* tetragonal LaMo2Si2C (P4/mmm, No. 123), N_C, x_N = 25%: r2SCAN lattice parameter a 4.225 Å, lattice parameter c 5.478 Å, ⟨d⟩ from the doped site to its 4 NNs 2.123 Å, volume change per atom -0.546 %
* C49 TiSi2 (Cmcm): r2SCAN lattice parameter a 3.529 Å, b lattice parameter 13.53 Å, lattice parameter c 3.565 Å; vs expt.: TiSi2 (Cmcm): a = 3.55, b = 13.49, c = 3.55 Å (film, X-ray diffraction, on the paper's own axes)
* In6N2PAs3 (P1), Ge substituting for As (site 2 of 3), 1 in 6: PBEsol lattice parameter a 3.902 Å, b lattice parameter 7.085 Å, lattice parameter c 10.66 Å, ⟨d⟩ from the doped site to its 4 NNs 2.621 Å, volume change per atom -0.210 %
* hexagonal BaGaGe (P6_3/mmc, No. 194), Ca_Ba (site 2 of 2), 1 in every 12 substituted: r2SCAN lattice parameter a 4.323 Å, lattice parameter c 20.39 Å, ⟨d⟩ from the doped site to its 12 NNs 3.475 Å, volume change per atom -1.520 %
* rhombohedral ZnRhF6 (R-3, No. 148): r2SCAN lattice parameter a 4.979 Å, lattice parameter c 13.66 Å
* Ge3Si5 (P-4m2): r2SCAN lattice parameter a 3.906 Å, lattice parameter c 11.02 Å
* Pb7SnS8 (I4/mmm), Ag substituting for Pb (site 1 of 2), 1 in 14: r2SCAN lattice parameter a 8.357 Å, lattice parameter c 11.89 Å, ⟨d⟩ from the doped site to its 6 NNs 2.897 Å, volume change per atom -1.774 %
* orthorhombic CaFeOSe (Pnma, No. 62): r2SCAN lattice parameter a 5.897 Å, b lattice parameter 3.910 Å, lattice parameter c 13.04 Å; vs expt.: a = 5.918, b = 3.88, c = 13.193 Å (orthorhombic layered, corner-shared FeSe2O2 tetrahedra, single crystal, 300 K, Pnma setting, single-crystal XRD, on the paper's own axes)
* monoclinic Co2Ag2Cu3 (Cm, No. 8): PBEsol lattice parameter a 8.570 Å, b lattice parameter 2.636 Å, lattice parameter c 7.890 Å
* layered perovskite strontium orthotitanate, W_Ti, 1 in every 9 substituted: r2SCAN lattice parameter a 3.908 Å, lattice parameter c 12.55 Å, ⟨d⟩ from the doped site to its 6 NNs 1.943 Å, volume change per atom 0.704 %
* Rb2HfClBr5 (I4mm): r2SCAN lattice parameter a 7.581 Å, lattice parameter c 10.56 Å
* rhombohedral Y7CoI12 (R-3, No. 148): HSE06 lattice parameter a 15.54 Å, lattice parameter c 10.89 Å